Simulation summary

Crystal  Space group  System  Method  Remark  Result  measured
TaC  -  (110) film, about 8 Å thick, with Hf for the outermost Ta  DFT (PBEsol)  -  theoretical band gap 0.0 eV  -
BaFe2OS2  Pmmn  (100) surface, 5.8 Å film  DFT (PBEsol)  -  largest spin moment on one atom 2.520 μB  -
A-type yttrium(III) oxide  P-3m1  -  DFT (PBEsol)  doubtful: it includes the strain energy of another functional's geometry  energy of formation -3.6 eV per atom  Y2O3 (cubic, Ia-3): formation enthalpy -455.4 kcal/mol (298 K)
2H-SSeW  P63mc  freestanding sheet, layer count 2  r2SCAN+rVV10  -  mean electron mass 0.60 electron masses  -
monoclinic ordered Sn0.5Ge0.25Si0.25O2  C2  neutral O vacancy (V_O) (site 1 of 4), relative to the pure elements, supercell of 24 atoms  SevenNet-l3i5 (machine-learned potential)  -  defect formation energy 3.6 eV  -
Mg5Zn2O7  C2/m  -  MACE-MPA-0 (machine-learned potential)  -  shear modulus (Hill average) 97.17 GPa; Young's modulus (Hill average) 241.6 GPa  -
cubic ordered Ba0.75Sr0.25O  Pm-3m  neutral Sr vacancy (V_Sr), 32 atoms/cell  DFT (PBE)  -  mean outward shift of the defect site's first shell of neighbours 0.305 Å; largest shift of a host atom 0.305 Å  -
rhombohedral Br6CaPd  R-3  Ir on the Pd site (Ir_Pd), sublattice concentration 1/4  DFT (PBE)  -  lattice constant a 6.720 Å; lattice constant c 18.43 Å; mean distance from the doped site to its 6 nearest neighbours 2.496 Å; change in volume per atom -0.145 %  -
HfSnS2Se2  Pm  La substituting for Hf, 1 in 4  DFT (LDA)  doubtful: it includes the strain energy of another functional's geometry  substitution energy -0.1 eV  -
monoclinic GaInN6ScY3  Cm  -  DFT (PBEsol)  -  mean distance from Sc to its 6 nearest neighbours 2.266 Å; mean distance from Ga to its 6 nearest neighbours 2.320 Å  -
Pb8SSe3Te4  C2/m  -  GFN1-xTB (tight binding)  -  bulk modulus 99 GPa  -
monoclinic PtS4Sn  P2/m  -  PBE+D3(BJ)  without LO-TO splitting  top optical phonon 332 cm⁻¹  -
3C-carborundum  F-43m  (110)-oriented surface, film thickness: 7.7 Å, termination: H  DFT (r2SCAN)  -  electron affinity 2.8 eV  -
tetragonal ClCsITl  P4mm  Se on the Cl site (Se_Cl), Se doping level: 12.5%  DFT (PBE)  -  lattice constant a 4.975 Å; lattice constant c 7.823 Å; mean distance from the doped site to its nearest neighbour 2.678 Å; change in volume per atom 0.394 %  -
HfTiC2  R-3m  -  DFT (PBEsol)  -  density of states within about 0.4 eV of the Fermi level 0.163 states/eV per atom  -
BiSbSe2Te  R3m  sheet, 1 layer  SevenNet-0+D3(BJ) (machine-learned potential)  -  cleavage energy 0.5 J/m²  -
CuNiTe2  -  thin film exposing the (10-10) face, with a thickness of about 7 Å  DFT (PBEsol)  -  density of states within about 0.2 eV of the Fermi level 0.861 states/eV per atom  -
tetragonal CGeSi2  P-4m2  -  DFT (r2SCAN)  doubtful: it includes the strain energy of another functional's geometry  energy of mixing from SiGe and SiC in the F-43m structure 454.3 meV/atom  -
Si2CN4  Aea2  (100) surface, 5.5 Å film  PBE+D3  doubtful: it includes the strain energy of another functional's geometry  surface energy 1.3 J/m²  -
WC-type molybdenum mononitride  P-6m2  (11-20)-oriented surface, film 5.7 angstroms in thickness  DFT (PBE)  -  surface energy 1.8 J/m²  -
KGaF4  I-4m2  (100) surface, 3.7 Å film  DFT (PBEsol)  doubtful: the pseudopotential, basis or grid may have caused an error  surface energy 0.1 J/m²  -
orthorhombic Co2LiO4  Imma  Cu on the Li site (Cu_Li), sublattice concentration 1/4  DFT (PBEsol)  -  lattice constant a 5.579 Å; lattice constant b 5.633 Å; lattice constant c 8.062 Å; mean distance from the doped site to its 6 nearest neighbours 1.979 Å; change in volume per atom 0.864 %  -
TaSe2 (tantalum(IV) selenide)  -  Cl on the Se site (Cl_Se) in a sheet, Cl doping level: 12.5%  DFT (LDA)  doubtful  work function 5.5 eV  -
trigonal Al2InN3  P-3m1  (10-10)-oriented surface, film 5.2 angstroms in thickness  DFT (PBE)  -  surface energy 2.6 J/m²  -
Al2InB3Sb6  Cm  -  DFT (r2SCAN)  -  lattice constant a 7.042 Å; lattice constant b 12.20 Å; lattice constant c 7.244 Å; density 5.255 g/cm³; mean distance to the nearest neighbour 2.405 Å; β of the conventional cell 108.9 °  -
monoclinic As2Te3 (arsenic(III) telluride)  C2/m  freestanding sheet, layer count 2  PBEsol+D3  -  electron affinity 4.3 eV  -
orthorhombic ordered Sc0.6In0.4N  Immm  (010)-oriented surface, film 6.9 angstroms in thickness  RPBE  -  ionization potential 3.8 eV  -
FeB-type TiSi  Pnma  (001) surface, 4.9 Å film  rev-vdW-DF2  doubtful: it includes the strain energy of another functional's geometry  surface energy 2.6 J/m²  -
delafossite CuLaO2  R-3m  -  MACE-MPA-0+D3(BJ) (machine-learned potential)  -  volume 18 Å³ per atom  volume 18.10 Å³/atom (diffraction)
orthorhombic Ge2PtZr  Pmn21  (010)-oriented surface, film 18.6 angstroms in thickness  r2SCAN+SOC  -  theoretical band gap 0.0 eV  -
cubic barium titanium oxide  Pm-3m  -  DFT (PBE)  -  energy of formation -3.1 eV per atom  BaTiO3 (P4mm): formation enthalpy -1659.8 kJ/mol (298 K)
cubic BiRh2  Fm-3m  Pb on the Bi site (Pb_Bi), sublattice concentration 1/8  DFT (r2SCAN)  -  lattice constant a 6.165 Å; mean distance from the doped site to its 8 nearest neighbours 2.683 Å; change in volume per atom -0.028 %  -